foordite Nb2O6Sn | PBEsol | atomic volume: 12.9 Å³/atom [expt.: volume 12.87 Å³/atom (diffraction)]